First-principles data

Calculations on rutile hafnia (P4₂/mnm) with DFT-PBEsol yield a cell length a of 4.830 Å and a length of lattice vector c of 3.210 Å.
Calculations on rhombohedral Sb2Se3 (R-3m) with PBE+D3(BJ) yield a cell length a of 4.024 Å and a length of lattice vector c of 28.05 Å. As measured, Sb2Se3 (R-3m) has a = 4.02 Å (film, 15 nm, RHEED).
Calculations on LaYTa₂O₈ (P2) with DFT-PBE yield a cell length a of 5.242 Å, a cell length b of 5.671 Å and a length of lattice vector c of 5.427 Å.
Calculations on CsAuSe (Cmcm) with DFT-PBEsol yield a cell length a of 7.139 Å, a cell length b of 8.613 Å and a length of lattice vector c of 6.900 Å. In the lab, CsAuSe (Cmcm) shows a = 7.165, b = 8.625, c = 6.862 Å (diffraction, on the paper's own axes).